DFT results

trigonal KGaO<sub>2</sub> (potassium metagallate) (P-3m1) / DFT (PBEsol) / elastic stiffness coefficient c<sub>33</sub>: 278.5 GPa / elastic stiffness coefficient c<sub>44</sub>: 37.85 GPa / ν<sub>VRH</sub>: 0.283 / polycrystalline P-wave velocity: 6.355 km/s / v<sub>t</sub> (polycrystal): 3.493 km/s / Debye temperature from elastic constants: 503.7 K
rhombohedral RuMoCr<sub>2</sub> (R-3m) / DFT (PBEsol) / elastic stiffness coefficient c<sub>33</sub>: 436.0 GPa / elastic stiffness coefficient c<sub>44</sub>: 107.7 GPa / maximum phonon frequency at Γ (simulation cell): 237.4 cm^-1 / ν<sub>VRH</sub>: 0.333 / polycrystalline P-wave velocity: 6.677 km/s / v<sub>t</sub> (polycrystal): 3.343 km/s
tetragonal Zr<sub>2</sub>N<sub>2</sub>O (I4/mmm) / r2SCAN meta-GGA / elastic stiffness coefficient c<sub>33</sub>: 275.8 GPa / elastic stiffness coefficient c<sub>44</sub>: 18.21 GPa / ν<sub>VRH</sub>: 0.382 / polycrystalline P-wave velocity: 7.073 km/s / v<sub>t</sub> (polycrystal): 3.089 km/s / Debye temperature from elastic constants: 397.6 K
In2Se5 (I4/m) / DFT (PBEsol) / elastic stiffness coefficient c<sub>33</sub>: 78.61 GPa / elastic stiffness coefficient c<sub>44</sub>: 10.53 GPa / ν<sub>VRH</sub>: 0.216 / polycrystalline P-wave velocity: 2.855 km/s / v<sub>t</sub> (polycrystal): 1.718 km/s / Debye temperature from elastic constants: 189.6 K
tetragonal AgRh<sub>2</sub>MgB (P4/mmm) / DFT (PBEsol) / elastic stiffness coefficient c<sub>33</sub>: 300.9 GPa / elastic stiffness coefficient c<sub>44</sub>: 28.97 GPa / Drude plasma energy ħω_p averaged over directions: 2.180 eV / in-plane Drude plasma frequency: 2.198 eV / Drude plasma energy ħω_p along the c axis: 2.144 eV / ρ × λ (directional average): 51.69 10⁻¹⁶ Ω m²
tetragonal Ag<sub>3</sub>La<sub>2</sub>Ba (P4/mmm) / HSE06 hybrid DFT / elastic stiffness coefficient c<sub>33</sub>: 61.92 GPa / elastic stiffness coefficient c<sub>44</sub>: 15.82 GPa / ν<sub>VRH</sub>: 0.313 / polycrystalline P-wave velocity: 2.966 km/s / v<sub>t</sub> (polycrystal): 1.547 km/s / Debye temperature from elastic constants: 165.3 K
AgZnAsO4 (I-4) / DFT (PBEsol) / elastic stiffness coefficient c<sub>33</sub>: 42.07 GPa / elastic stiffness coefficient c<sub>44</sub>: 20.67 GPa / ν<sub>VRH</sub>: 0.351 / polycrystalline P-wave velocity: 3.667 km/s / v<sub>t</sub> (polycrystal): 1.757 km/s / Debye temperature from elastic constants: 241.2 K
BaFeRhP2 (I-4m2) / HSE06 hybrid DFT / elastic stiffness coefficient c<sub>33</sub>: 131.9 GPa / elastic stiffness coefficient c<sub>44</sub>: 44.00 GPa / ν<sub>VRH</sub>: 0.241 / polycrystalline P-wave velocity: 5.329 km/s / v<sub>t</sub> (polycrystal): 3.112 km/s / Debye temperature from elastic constants: 387.9 K
rhombohedral Pt<sub>2</sub>NaS<sub>3</sub> (R-3m) / vdW-DF2 / elastic stiffness coefficient c<sub>33</sub>: 43.95 GPa / elastic stiffness coefficient c<sub>44</sub>: 6.69 GPa / ν<sub>VRH</sub>: 0.328 / polycrystalline P-wave velocity: 3.087 km/s / v<sub>t</sub> (polycrystal): 1.563 km/s / Debye temperature from elastic constants: 185.6 K
tetragonal Cr<sub>7</sub>Mn (I4/mmm) / DFT (PBEsol) (remark: doubtful) / elastic stiffness coefficient c<sub>33</sub>: 497.0 GPa / elastic stiffness coefficient c<sub>44</sub>: 108.8 GPa / maximum site-projected spin moment: 0.656 μB / ν<sub>VRH</sub>: 0.267 / polycrystalline P-wave velocity: 7.373 km/s / v<sub>t</sub> (polycrystal): 4.158 km/s
hexagonal ZrNiSn (zirconium nickel stannide) (P6<sub>3</sub>mc) / DFT (PBEsol) / elastic stiffness coefficient c<sub>33</sub>: 169.1 GPa / elastic stiffness coefficient c<sub>44</sub>: 89.76 GPa / in-plane Drude plasma frequency: 1.810 eV / ρ × λ (directional average): 61.22 10⁻¹⁶ Ω m² / resistivity–mean free path product in the basal plane: 57.51 10⁻¹⁶ Ω m² / ν<sub>VRH</sub>: 0.262; vs expt.: ZrNiSn (half-Heusler, F-43m): Poisson's ratio = 0.262 (polycrystal, PECS sintered)
hexagonal Zr<sub>2</sub>As (P-62m) / HSE06 hybrid DFT / elastic stiffness coefficient c<sub>33</sub>: 222.4 GPa / elastic stiffness coefficient c<sub>44</sub>: 86.89 GPa / ν<sub>VRH</sub>: 0.275 / polycrystalline P-wave velocity: 5.746 km/s / v<sub>t</sub> (polycrystal): 3.201 km/s / Debye temperature from elastic constants: 393.4 K
tetragonal Ga<sub>3</sub>Co<sub>2</sub>Ni (P4/mmm) / HSE06 hybrid DFT / elastic stiffness coefficient c<sub>33</sub>: 245.3 GPa / elastic stiffness coefficient c<sub>44</sub>: 115.1 GPa / ν<sub>VRH</sub>: 0.290 / polycrystalline P-wave velocity: 5.865 km/s / v<sub>t</sub> (polycrystal): 3.187 km/s / Debye temperature from elastic constants: 466.9 K
trigonal Zr2SSeTe2 (P3m1) / rVV10 / elastic stiffness coefficient c<sub>33</sub>: 39.96 GPa / elastic stiffness coefficient c<sub>44</sub>: 2.98 GPa / ν<sub>VRH</sub>: 0.405
LiSrSb (P4/nmm) / DFT (PBEsol) / elastic stiffness coefficient c<sub>33</sub>: 47.91 GPa / elastic stiffness coefficient c<sub>44</sub>: 26.33 GPa / ν<sub>VRH</sub>: 0.214 / polycrystalline P-wave velocity: 3.956 km/s / v<sub>t</sub> (polycrystal): 2.386 km/s / Debye temperature from elastic constants: 262.2 K
tetragonal Y<sub>2</sub>CaSbN (P4/mmm) / DFT (PBEsol) / elastic stiffness coefficient c<sub>33</sub>: 137.9 GPa / elastic stiffness coefficient c<sub>44</sub>: 48.29 GPa / Drude plasma energy ħω_p averaged over directions: 4.552 eV / in-plane Drude plasma frequency: 4.501 eV / Drude plasma energy ħω_p along the c axis: 4.652 eV / ρ × λ (directional average): 12.98 10⁻¹⁶ Ω m²
trigonal Hg<sub>5</sub>SnSe<sub>5</sub>Te (P3m1) / DFT (PBEsol) / elastic stiffness coefficient c<sub>33</sub>: 90.26 GPa / elastic stiffness coefficient c<sub>44</sub>: 21.62 GPa / ν<sub>VRH</sub>: 0.372 / polycrystalline P-wave velocity: 3.093 km/s / v<sub>t</sub> (polycrystal): 1.397 km/s / Debye temperature from elastic constants: 162.6 K
Sc3N2 (P-3m1) / DFT (PBEsol) / elastic stiffness coefficient c<sub>33</sub>: 231.9 GPa / elastic stiffness coefficient c<sub>44</sub>: 46.81 GPa / ν<sub>VRH</sub>: 0.246 / polycrystalline P-wave velocity: 7.745 km/s / v<sub>t</sub> (polycrystal): 4.492 km/s / Debye temperature from elastic constants: 618.6 K
VCr7 (I4/mmm) / DFT (PBEsol) / elastic stiffness coefficient c<sub>33</sub>: 520.1 GPa / elastic stiffness coefficient c<sub>44</sub>: 97.53 GPa / ν<sub>VRH</sub>: 0.300 / polycrystalline P-wave velocity: 7.611 km/s / v<sub>t</sub> (polycrystal): 4.071 km/s / Debye temperature from elastic constants: 602.7 K
trigonal Pd<sub>2</sub>LaSrAs<sub>2</sub> (P-3m1) / DFT (PBEsol) / elastic stiffness coefficient c<sub>33</sub>: 106.5 GPa / elastic stiffness coefficient c<sub>44</sub>: 33.58 GPa / Drude plasma energy ħω_p averaged over directions: 3.493 eV / in-plane Drude plasma frequency: 4.255 eV / Drude plasma energy ħω_p along the c axis: 0.614 eV / ρ × λ (directional average): 26.46 10⁻¹⁶ Ω m²
tetragonal Ta<sub>2</sub>HfN (P4/nmm) / DFT (PBEsol) / elastic stiffness coefficient c<sub>33</sub>: 371.4 GPa / elastic stiffness coefficient c<sub>44</sub>: 89.51 GPa / ν<sub>VRH</sub>: 0.332 / polycrystalline P-wave velocity: 4.704 km/s / v<sub>t</sub> (polycrystal): 2.360 km/s / Debye temperature from elastic constants: 320.8 K
tetragonal Pt<sub>2</sub>Ru<sub>4</sub>WTa (I4/mmm) / DFT (PBEsol) / elastic stiffness coefficient c<sub>33</sub>: 484.0 GPa / elastic stiffness coefficient c<sub>44</sub>: 253.8 GPa / ν<sub>VRH</sub>: 0.248 / polycrystalline P-wave velocity: 5.926 km/s / v<sub>t</sub> (polycrystal): 3.431 km/s / Debye temperature from elastic constants: 466.5 K
tetragonal KO2Rb5Te (P4/mmm, #123) / DFT (PBEsol) / elastic stiffness coefficient c<sub>33</sub>: 26.27 GPa / elastic stiffness coefficient c<sub>44</sub>: 4.02 GPa / ν<sub>VRH</sub>: 0.344 / polycrystalline P-wave velocity: 2.867 km/s / v<sub>t</sub> (polycrystal): 1.399 km/s / Debye temperature from elastic constants: 140.2 K
rhombohedral ZrAl<sub>3</sub> (zirconium trialuminide) (R-3m) / DFT (PBEsol) / elastic stiffness coefficient c<sub>33</sub>: 214.1 GPa / elastic stiffness coefficient c<sub>44</sub>: 73.80 GPa / maximum phonon frequency at Γ (simulation cell): 329.2 cm^-1 / ν<sub>VRH</sub>: 0.222 / polycrystalline P-wave velocity: 7.028 km/s / v<sub>t</sub> (polycrystal): 4.201 km/s; vs expt.: ZrAl3 (I4/mmm): Poisson's ratio = 0.19 (single crystal)
tetragonal CuRuCaSi<sub>2</sub> (I-4m2) / DFT (PBEsol) / elastic stiffness coefficient c<sub>33</sub>: 189.3 GPa / elastic stiffness coefficient c<sub>44</sub>: 75.33 GPa / Drude plasma energy ħω_p averaged over directions: 4.147 eV / in-plane Drude plasma frequency: 4.365 eV / Drude plasma energy ħω_p along the c axis: 3.674 eV / ρ × λ (directional average): 13.24 10⁻¹⁶ Ω m²
4H-SiC (P63mc), at 5 GPa / DFT (PBEsol) / elastic stiffness coefficient c<sub>33</sub>: 575.7 GPa / elastic stiffness coefficient c<sub>44</sub>: 159.3 GPa / ν<sub>VRH</sub>: 0.189 / polycrystalline P-wave velocity: 12.26 km/s / v<sub>t</sub> (polycrystal): 7.590 km/s / Debye temperature from elastic constants: 1152 K; vs expt.: SiC (4-layer polytype, P63mc) at ambient pressure: Poisson's ratio = 0.21 (298 K, 4H or 6H polytype); SiC (4H, P63mc) at ambient pressure: C33 = 553 GPa (300 K), longitudinal speed of sound = 13.5 km/s, Debye temperature = 1300 K (300 K); SiC (hexagonal (4H, 6H), P63mc) at ambient pressure: C44 = 169 GPa (single crystal, one value given for both 4H and 6H); SiC (phase not stated) at ambient pressure: transverse speed of sound = 7.5 km/s (ceramic, 298 K, hot-pressed)
rhombohedral WMgCl<sub>6</sub> (R-3) / r2SCAN meta-GGA / elastic stiffness coefficient c<sub>33</sub>: 72.00 GPa / elastic stiffness coefficient c<sub>44</sub>: 26.34 GPa / ν<sub>VRH</sub>: 0.215 / polycrystalline P-wave velocity: 3.981 km/s / v<sub>t</sub> (polycrystal): 2.398 km/s / Debye temperature from elastic constants: 279.2 K
trigonal Ti<sub>3</sub>S<sub>2</sub>Se<sub>2</sub>Te<sub>2</sub> (P3m1) / rVV10 / elastic stiffness coefficient c<sub>33</sub>: 43.59 GPa / elastic stiffness coefficient c<sub>44</sub>: 11.20 GPa / ν<sub>VRH</sub>: 0.260
rhombohedral CoNi<sub>3</sub>Nb<sub>2</sub> (R-3m) / HSE06 hybrid DFT / elastic stiffness coefficient c<sub>33</sub>: 380.7 GPa / elastic stiffness coefficient c<sub>44</sub>: 95.86 GPa / ν<sub>VRH</sub>: 0.342 / polycrystalline P-wave velocity: 6.096 km/s / v<sub>t</sub> (polycrystal): 2.985 km/s / Debye temperature from elastic constants: 429.6 K
rhombohedral SrBaNaO<sub>6</sub>I (R3) / r2SCAN meta-GGA / elastic stiffness coefficient c<sub>33</sub>: 99.58 GPa / elastic stiffness coefficient c<sub>44</sub>: 18.52 GPa / ν<sub>VRH</sub>: 0.294 / polycrystalline P-wave velocity: 4.301 km/s / v<sub>t</sub> (polycrystal): 2.325 km/s / Debye temperature from elastic constants: 295.4 K
LiInS2 (R-3m) / DFT (PBEsol) / elastic stiffness coefficient c<sub>33</sub>: 79.81 GPa / elastic stiffness coefficient c<sub>44</sub>: 28.92 GPa / ν<sub>VRH</sub>: 0.226 / polycrystalline P-wave velocity: 4.920 km/s / v<sub>t</sub> (polycrystal): 2.926 km/s / Debye temperature from elastic constants: 365.9 K
trigonal Sn<sub>2</sub>S<sub>2</sub>SeTe (P3m1) / HSE06+D3(BJ) / elastic stiffness coefficient c<sub>33</sub>: 41.35 GPa / elastic stiffness coefficient c<sub>44</sub>: 15.20 GPa / ν<sub>VRH</sub>: 0.279